First-principles data

r2SCAN meta-GGA run on TaNbRu4Ni2 (I4/mmm) finished: volume = 13.7 Å³/atom
DFT (PBEsol) run on Sr2MnO3 (C2/m) finished: volume = 14.2 Å³/atom
DFT (PBEsol) run on PbSi3Ge4 (R3m) finished: volume = 23.5 Å³/atom
DFT (PBEsol) run on W3Mo (R-3m) finished: volume = 15.6 Å³/atom
DFT (PBEsol) run on TiS (titanium monosulfide) (P-62m) finished: volume = 16.3 Å³/atom [lab value: TiS (R-3m): volume 14.86 Å³/atom (diffraction)]
DFT-LDA run on TlPF6 (thallium hexafluorophosphate) (R-3m) finished: volume = 13.3 Å³/atom [lab value: TlPF6 (Pa-3): volume 15.64 Å³/atom (diffraction)]
PET-MAD-S 1.6 (machine-learned potential) run on Fr2WOCl5 (I4mm) finished: volume = 29.8 Å³/atom
OFR2 run on C49 titanium disilicide (Cmcm), +1% biaxial strain in the (100) plane finished: volume = 14.3 Å³/atom [lab value: unstrained TiSi2 (Fddd): volume 14.14 Å³/atom (diffraction)]
DFT-LDA run on Cs2CdS2 (Ibam), -1.6% biaxial strain in the (010) plane finished: volume = 32.0 Å³/atom
HSE06 hybrid DFT run on Sc5Au (C2/m) finished: volume = 23.3 Å³/atom
r2SCAN+D3(BJ) run on Rb2ZrCl6 (R-3) finished: volume = 28.5 Å³/atom [lab value: Rb2ZrCl6 (Fm-3m): volume 29.29 Å³/atom (diffraction)]
r2SCAN meta-GGA run on tetrataenite (NiFe) finished: volume = 11.2 Å³/atom [lab value: volume 11.49 Å³/atom (diffraction)]
PET-OMat-S (machine-learned potential) run on WTiSi3C5 (P3m1) finished: volume = 11.6 Å³/atom
r2SCAN+SOC run on WMoGe2Si2 (Amm2) finished: volume = 14.2 Å³/atom
DFT (PBEsol) run on Ta4W (R-3m) finished: volume = 17.2 Å³/atom
vdW-DF2 run on Mg2NiAu (Fm-3m) finished: volume = 16.9 Å³/atom